{"compound": "(010) Cu2Sr3O5 surface", "space_group": "Immm", "system": "3.9 Å thick film", "method": "r2SCAN", "remark": "doubtful: the gap is so narrow that the bands may be crossed or inverted", "calculated band gap [eV]": 0.09}
{"compound": "SnPb2Li4GeS4Se4", "space_group": "P2", "method": "DD-RSH-CAM", "calculated band gap [eV]": 2.67}
{"compound": "samarium oxyfluoride", "space_group": "R-3m", "method": "HISS", "calculated band gap [eV]": 0.00}
{"compound": "Mg2AgGaSe2S2", "space_group": "Fmm2", "method": "RS-DDH", "calculated band gap [eV]": 3.01}
{"compound": "(100) europium hydride bromide surface", "space_group": "P4/nmm", "system": "6.1 Å thick film", "method": "HSE06", "calculated band gap [eV]": 1.97}
{"compound": "AlGaBSb3", "space_group": "Imm2", "method": "r2SCAN", "calculated band gap [eV]": 0.22}
{"compound": "Zr3RhGa5", "space_group": "P-62m", "system": "(10-10) surface, 17.2 Å film", "method": "HSE06", "calculated band gap [eV]": 0.00}
{"compound": "Ni4TiHf3Si4", "space_group": "P-43m", "method": "GW (G₀W₀@PBEsol)", "calculated band gap [eV]": 1.13}
{"compound": "Mo3WSe4Te4", "space_group": "Cm", "method": "rVV10", "calculated band gap [eV]": 0.68}
{"compound": "(010) W2VGeSi5 surface", "space_group": "Fmm2", "system": "20.4 Å thick film", "method": "HSE06", "calculated band gap [eV]": 0.00}
{"compound": "(101) Cr2LaP2 surface", "space_group": "I4/mmm", "system": "7.1 Å thick film", "method": "rev-vdW-DF2", "calculated band gap [eV]": 0.00}
{"compound": "W2S3Te", "space_group": "C2/m", "system": "two-dimensional structure, 1-layer slab", "method": "r²SCAN+D3(BJ)", "calculated band gap [eV]": 1.68}
{"compound": "CoCuSi", "space_group": "P-62m", "method": "PBEsol", "calculated band gap [eV]": 0.00}
{"compound": "(11-20) Al3Ag3Co surface", "space_group": "R3m", "system": "7.1 Å thick film", "method": "PBEsol", "calculated band gap [eV]": 0.00}
{"compound": "Al3MoTi2", "system": "(100)-oriented slab, roughly 8 angstroms thick, using the ordered phase's crystallographic axes, outermost aluminum atoms replaced by silicon", "method": "HSE06", "calculated band gap [eV]": 0.00}
{"compound": "hexagonal lanthanum oxysulfide", "method": "HSE06@PBE", "calculated band gap [eV]": 4.25}
{"compound": "Cd3S2Te", "space_group": "P6_3mc", "method": "HSE06", "calculated band gap [eV]": 0.82}
{"compound": "Rh3Ru", "space_group": "I4/mmm", "method": "r²SCAN-L", "calculated band gap [eV]": 0.00}
{"compound": "(100) cobalt phosphoselenide surface", "space_group": "Pca2_1", "system": "11.0 Å thick film", "method": "HISS", "calculated band gap [eV]": 1.37}
{"compound": "PdAuIn2", "system": "(110) film, about 12 Å thick, with Sb for the outermost In", "method": "r2SCAN", "calculated band gap [eV]": 0.00}
{"compound": "(11-20) NiPd2Co surface", "space_group": "R3m", "system": "4.0 Å thick film", "method": "r2SCAN", "calculated band gap [eV]": 0.00}
{"compound": "(010) CoAgF4 surface", "space_group": "Cmmm", "system": "10.9 Å thick film", "method": "r2SCAN", "remark": "not the ground state", "calculated band gap [eV]": 0.41}
{"compound": "Ti2GaN", "system": "(11-20) film, about 9 Å thick (on the ordered crystal's own axes), with Zr for the outermost Ti", "method": "HSEsol", "calculated band gap [eV]": 0.00}
{"compound": "InNiRhMg", "space_group": "F-43m", "method": "HSE06", "calculated band gap [eV]": 0.00}
{"compound": "Pd4Os3", "space_group": "C2/m", "method": "HSE06", "calculated band gap [eV]": 0.00}
{"compound": "HfSiSe4", "space_group": "I4_1/a", "method": "v2-sregTM", "remark": "doubtful: the gap is so narrow that the bands may be crossed or inverted", "calculated band gap [eV]": 0.10}
{"compound": "Sn3S4Se2", "space_group": "R3", "system": "two-dimensional structure, 1-layer slab", "method": "GW (G₀W₀@r²SCAN)", "calculated band gap [eV]": 2.92}
{"compound": "(111) vacancy-ordered double perovskite potassium hexachlorotitanate surface", "space_group": "Fm-3m", "system": "5.6 Å thick film", "method": "HISS", "calculated band gap [eV]": 4.30}
{"compound": "BaSnO3", "space_group": "R-3c", "method": "HSE06", "calculated band gap [eV]": 2.58, "experiment": "BaSnO3 (cubic perovskite, Pm-3m): band gap 2.99 eV (single crystal, 300 K, optical absorption)"}
{"compound": "(11-20) InNi2CoSb surface", "space_group": "P-6m2", "system": "8.2 Å thick film", "method": "HSE06", "calculated band gap [eV]": 0.00}
{"compound": "Hf8C2N3", "space_group": "C2/m", "method": "HSE06", "calculated band gap [eV]": 0.00}
{"compound": "Au2Ag2Sn", "space_group": "C2/c", "method": "HSE06", "calculated band gap [eV]": 0.00}